c-hafnium(IV) nitride(110) surface, top layer half a plane of Hf, then HfN
functional: r2SCAN meta-GGA
outer atoms move out from slab middle (Hf): -0.25 Å

Magnéli phase V6O11(001) surface, top layer O, then O and 2 V
functional: r2SCAN meta-GGA
work function: 4.76 eV

ε-bismuth oxide
functional: r2SCAN meta-GGA
volume: 18.2 Å³ per atom
experiment: volume 17.62 Å³/atom (293 K, diffraction)

Ag3PSe4 [Pmn21, #31], point defect V_Ag[0], Wyck. 4b, frac. coords. 0.2 0.28 0.38, Ag-rich environment
functional: r2SCAN meta-GGA
unrelaxed formation energy: 0.79 eV

Al2Cs3Sb3 [P21/m, #11], point defect C_Sb, Wyck. 2e, frac. coords 0.32 0.25 0.46, defect's lowest-energy growth limit
functional: r2SCAN+rVV10 with HSE06 band edges
remark: further charges may be stable
formation energy with Fermi level in mid gap: 1.70 eV

zinc-blende silicon carbide, point defect Ca_Si
functional: DD-RSH-CAM
emission width at 300 K (electron capture at charge +1): 0.43 eV

monoclinic potassium gadolinium tungstate(11-2) surface, top layer 2 O, then O
functional: r2SCAN meta-GGA
outer atoms move out from slab middle (O): -0.07 Å

wurtzite GaN [P63mc], F on N's site next to Si on Ga's site
functional: HSE06 hybrid DFT
transition level above valence band (+3/+1): 2.06 eV
transition level below conduction band (+3/+1): 1.14 eV

IrZnF6(10-11) surface [R-3, #148], top layer half a plane of Zn, then F, from the bulk band edges
functional: HSE06 hybrid DFT
electron affinity: 6.72 eV

marcasite lithium superoxide(001) surface [Pnnm, #58], top layer half a plane of LiO2, then LiO2, from the bulk band edges
functional: HSE06 hybrid DFT
ionization energy: 5.95 eV

AlYTeO6 [P-31c, #163], point defect N_O
functional: r2SCAN with HSE06 band edges
remark: further charges may be stable
zero phonon line (hole capture at charge -1): 3.05 eV
relaxation energy (hole capture at charge -1): 1.22 eV
mean phonon energy (hole capture at charge -1): 61 meV
lower bound on the Huang Rhys factor (hole capture at charge -1): 20.0
classical barrier to nonradiative capture (hole capture at charge -1): 0.69 eV
emission peak if radiative (hole capture at charge -1): 1.84 eV

Nd3S4(100) surface [I-43d, #220], top layer half a plane of S, then 2 Nd
functional: r2SCAN meta-GGA
work function: 2.56 eV